GdBe2B4O8(BO3) (Pna21): theory against experiment

Volume: calculated: r2SCAN 9.86 Å³/atom | lab: 9.86 Å³/atom (293 K, diffraction)